First-principles data

| compound | space group | case | method | remark | E_vac − EF [eV] | measured |
|---|---|---|---|---|---|---|
| Mg6MnGa2 | - | (10-10) surface slab, about 14 Å thick (on the ordered crystal's own axes), with Sn for the outermost Ga | DFT-HSE06 | doubtful | 4.0 | - |
| 1T-palladium diselenide(11-20) | P-3m1 | 9.4 Å film | DFT (LDA) | - | 5.2 | PdSe2 (puckered pentagonal layered, Pbca): work function = 4.88 eV (film, 20 layers, Kelvin probe force microscopy) |
| Ta2W3 | - | (001) surface slab, about 8 Å thick ({100} on the underlying cubic axes), with Mo for the outermost W | DFT-HSE06 | - | 3.7 | - |
| YSc4(110) | I4/mmm | 7.0 Å film | HISS | - | 2.7 | - |
| Mo2RuNi(100) | I4/mmm | 5.7 Å film | DFT-HSE06 | - | 4.3 | - |
| TaRu2In(110) | P4/mmm | 4.5 Å film | HSEsol | doubtful | 4.7 | - |
| Ta5Ru | - | (010) surface slab, about 14 Å thick ({110} on the underlying cubic axes), with Hf for the outermost Ta | DFT (LDA) | - | 4.7 | - |
| NiFe2Se4 | - | (001) surface slab, about 10 Å thick, with Te for the outermost Se | DFT-r2SCAN | doubtful | 4.7 | - |
| Nb5Ge(010) | Cmmm | 13.5 Å film | vdW-DF3-opt1 | - | 5.0 | - |
| In3BiSe | P21/m | (100) surface, 13.0 Å film | PBEsol+D3(BJ) | - | 4.5 | - |
| Nb6WMo5(001) | Immm | 6.8 Å film | DFT-r2SCAN | - | 4.6 | - |
| BaFe2H6 | - | (10-11) surface slab, about 9 Å thick (on the ordered crystal's own axes), with F for the outermost H | vdW-DF-cx | - | 4.2 | - |
| NbWMo | C2/m | (001) surface, 9.0 Å film | DFT-HSE06 | - | 3.0 | - |
| UCuAs2(100) | P4/nmm | 3.9 Å film | DFT-HSE06 | doubtful | 5.3 | - |
| Mg6InGa5 | C2/m | (010) surface, 12.9 Å film | DFT-PBEsol | - | 3.9 | - |
| Ta3Al(001) | Cmcm | 9.3 Å film | DFT (LDA) | - | 5.0 | - |